When GaP (F-43m) is measured, the volume is 20.24 Å³/atom (diffraction). Calculations on wurtzite GaP in P6_3mc with PBEsol yield an average volume per atom of 20 Å³ per atom. With PBE, we obtain for Ge3Cr2As4 in P63/mmc a net magnetization of 0.6 μB/atom.